DFT results

crystal  space group  theory  volume [Å³/atom]  experiment
Ba1 K2 Nb2 O7  I4/mmm, tetragonal  r²SCAN  15  -
Na6MgAl4Si13O36  C2  r²SCAN  10  -
Ruddlesden–Popper Li2SrTa2O7  I4/mmm, tetragonal  r²SCAN  12  volume = 11.83 Å³/atom (diffraction)
Be17 Zr2  R-3m, rhombohedral  r2SCAN+rVV10  9  -